Computed values

## ordered TiCl1.5I1.5 (Amm2)
optB88-vdW results
net magnetization: 0.0 μ_B/atom

## PbSn (R-3m)
DFT-PBE results
DOS within ~0.2 eV of EF: 0.541 states/eV per atom
⟨vF⟩: 12.66 10⁵ m/s

## ordered As2S1.5Te1.5 (C2/m)
PBE+D3(BJ) results
density ρ: 5.489 g/cm^3
mean distance to the closest neighbouring atom: 2.616 Å
lattice parameter a: 18.65 Å
unit-cell parameter b: 3.833 Å
lattice parameter c: 6.623 Å
angle between the a and c axes of the conventional cell: 95.69 °

## zirconium orthogermanate (I-4m2)
DFT-PBE results
static k value: 14

## bismuth nickel oxide (P4mm)
DFT-PBEsol results
computed bandgap energy: 0.0 eV
experiment: BiNiO3 (triclinic distorted perovskite, P-1): band gap 1.1 eV (powder, soft X-ray emission and absorption)

## metallic silver (Fm-3m)
PET-MAD-S 1.6 (machine-learned potential) results
V/N: 17 Å³ per atom
experiment: volume 16.87 Å³/atom (diffraction)

## SnSi2GeO8 (P-4m2)
SevenNet-0 (machine-learned potential) results
V/N: 21 Å³ per atom

## Cd2AsI (P3m1)
PBEsol+D3(BJ) results
V/N: 31 Å³ per atom